DFT results

r²SCAN+D4 predicts that AuTeBr8 [P-1] has an energy to give off solid Br of 0.00 eV per atom and a mass that the first step gives off as Br of 8.3 %.
r²SCAN+rVV10 gives LiF (lithium fluoride) [Immm] a magnetic moment of 0.00 μB/atom.
HSE gives KMn2Zn2As3 [P4mm] a theoretical band gap of 1.05 eV.
HSEsol gives CsInSnCl6 [P2_1/c] a theoretical band gap of 4.48 eV.
r²SCAN predicts that Pd3Bi [Pmma] has a density of 12.69 g/cm³, an energy above competing phases of -5 meV/atom, a cohesive energy of 3.89 eV/atom and a states at Fermi level of 0.43 per eV per atom.
r²SCAN gives Cs2BiTaO6 [Fm-3m] a density of 8.40 g/cm³, an energy above competing phases of 192 meV/atom and a cohesive energy of 4.72 eV/atom.
HSE gives MgBeF4 [I-4] a theoretical least direct gap of 9.06 eV, a density of 1.56 g/cm³ and an energy above competing phases of 62 meV/atom.
HSE gives TiAuGa [F-43m] a theoretical band gap of 0.97 eV.
HSE gives NaRhS2 [P-3m1] a theoretical least direct gap of 2.30 eV.
HSE predicts that Ba3Ho4O9 [R3] (remark: 4f levels left out) has a theoretical least direct gap of 5.12 eV.
HSE predicts that Li2MgGeO4 (lithium magnesium germanate) [P2/c] has a theoretical band gap of 6.09 eV. Experiment gives Li2MgGeO4 (orthorhombic Pmn2_1, Pmn21) a band gap of 5.47 eV (powder, 300 K, diffuse reflectance spectroscopy).
r²SCAN+rVV10 gives Cr2OsO6 [P4_2/mnm] a formation energy of -1.91 eV/atom.
HSE gives LiCaAlF6 [P312] a theoretical band gap of 10.20 eV. When LiCaAlF6 (P-31c) is measured, the optical gap is 10.7 eV (optical absorption edge).
r²SCAN gives KLaRu2O6 [R32] a theoretical band gap of 0.00 eV.
r²SCAN+U predicts that Mn2TeO6 [P-31m] has a magnetic moment of 0.89 μB/atom.
r²SCAN gives CoNiB2 [Pmmn] (remark: the magnetic order is undecided) a magnetic moment of 0.00 μB/atom.
r²SCAN+rVV10 gives GdMgAu [P-62m] a bulk modulus of 76 GPa.
r²SCAN predicts that AlVO4 (aluminum vanadate) [F-43m] has a bulk modulus of 104 GPa.
r²SCAN gives LiNi2NbO6 [R3] a largest atomic moment of 1.60 μB, a magnetisation of 0.00 T and a lead of parallel spins over the best other order of -4 meV per magnetic atom.
r²SCAN gives Ba2HoTaO6 (barium holmium tantalate) [I4/m] a formation energy of -3.50 eV/atom.
r²SCAN gives Zn2AuGaO4 [P-3m1] a formation energy of -1.45 eV/atom.
r²SCAN+U gives Mn2Al2O7 [C2/m] a volume of 10.0 Å³/atom.
r²SCAN predicts that K2PdCl4 (potassium tetrachloropalladate(II)) [P4/mmm] has an electronic permittivity by r2SCAN of 2.74.
HSE gives InGa3N4 [Pmn21] a magnetic moment of 0.00 μB/atom.